(100) InGa2Al2P5 surface in I-4m2, No. 119, 5.9 Å film | PET-OMAD-S (machine-learned potential) | surface energy per unit area 0.93 J/m²
rocksalt GaTe in Fm-3m, No. 225 | PBEsol+D3(BJ) (remark: doubtful) | DOS within ~0.4 eV of E_F 0.468 states/eV per atom
ordered AlP0.8Sb0.2 in I-4, No. 82, neutral Al_Sb, 40-atom cell | HSE06 | computed widest gap in the density of states around E_F 0.747 eV | computed energy separation between the highest filled and lowest empty states 0.747 eV | total spin moment m_s of the cell 2 μB | maximum atom-resolved spin moment 0.377 μB
(10-11) Ti2Se3 surface in R-3c, No. 167, 10.3 Å film | HSEsol | computed E_g (direct) 0.373 eV
Co3Sn7 in Im-3m, neutral Sn vacancy (4-fold site), 40-atom cell, Co-rich | AM05 (remark: doubtful: it includes the strain energy of another functional's geometry) | formation energy 1.20 eV
(110) Nb2Ru3Al surface in P4/mmm, No. 123, 8.7 Å film | optB86b-vdW | electron work function 4.61 eV
rhombohedral double perovskite Ba2BiTaO6, As_Ta, 1 in 4 | r2SCAN | lattice parameter a 6.041 Å | c lattice constant 14.67 Å | average nearest-neighbor distance at the 6-coordinate dopant site 1.890 Å | per-atom volume change ΔV/V_0 -2.044 %
(100) RbHS surface in Cmcm, No. 63, 4.9 Å film | r2SCAN | surface energy per unit area 0.19 J/m²
Sc4In3AlN8 in R3m, No. 160, Hf_Sc (site 1 of 4), 8.33% Hf | HSE06 | computed energy separation between the highest filled and lowest empty states 0.000 eV
(001) HfZrBi surface in Pnma, No. 62, 14.2 Å film | SevenNet-l3i5 (machine-learned potential) | surface energy per unit area 0.99 J/m²
zincblende ZnS, P_S, 1 in 16 | r2SCAN | lattice parameter a 5.390 Å | average nearest-neighbor distance at the 4-coordinate dopant site 2.296 Å | per-atom volume change ΔV/V_0 0.378 %
B3P2N in Cmcm, No. 63 | GW (G0W0@HSE06) | computed bandgap energy 0.57 eV
(10-10) Nb surface in P63/mmc, No. 194, 14.1 Å film | r2SCAN+rVV10 | electron work function 4.07 eV; vs measured: Nb (bcc, Im-3m): work function = 4.3 eV
K2AuCoO4 in Amm2, (010) surface, 6.6 Å film | HISS | ionization energy 5.49 eV
ZrSnS3Se in Pmn21, No. 31, 2D sheet, 3 layers | r2SCAN+D3(BJ) | cleaving energy 0.31 J/m²
MgLaY, (100)-oriented slab, about 8 Å thick, with Cd for the outermost Mg | PBEsol | electron work function 3.17 eV
TaCo6Ge6 in P6/mmm, No. 191 | r2SCAN | lattice parameter a 4.972 Å | c lattice constant 7.659 Å | ρ 9.826 g cm⁻³ | average distance from each atom to its closest neighbor 2.424 Å | minimum nearest-neighbour distance 2.387 Å
(101) SrFe2P2 surface in I4/mmm, No. 139, 3.6 Å film | PBEsol+DMFT | largest local d moment surviving at long times in the paramagnet 1.801 μB | instantaneous d-shell moment (maximum over sites) 2.249 μB
SrCaRhGa, (11-20)-oriented slab, about 11 Å thick (on the ordered crystal's own axes), with In for the outermost Ga | PBEsol | electron work function 3.23 eV
BaAg2Sn2 in Fmmm, No. 69 | PET-MAD-S 1.6 (machine-learned potential) | V/N 27.2 A^3/atom; vs measured: BaAg2Sn2 (I4/mmm): volume = 26.26 Å³/atom (diffraction)
Sn4SeS3Te4 in Cm, No. 8 | LDA (remark: doubtful: it includes the strain energy of another functional's geometry) | mixing energy relative to SnSTe and SnSeTe in the P21/m structure 0.994 meV atom⁻¹
(010) K2Sn3Te5 surface in C2/m, No. 12, 9.0 Å film | HISS | computed bandgap energy 0.60 eV
Sc4Ag2ZnAl in R-3m, No. 166 | LDA | DOS within ~0.4 eV of E_F 0.996 states/eV per atom
V6Ga2C, (101) film, about 9 Å thick (on the ordered crystal's own axes), with Nb for the outermost V | r2SCAN | electron work function 3.89 eV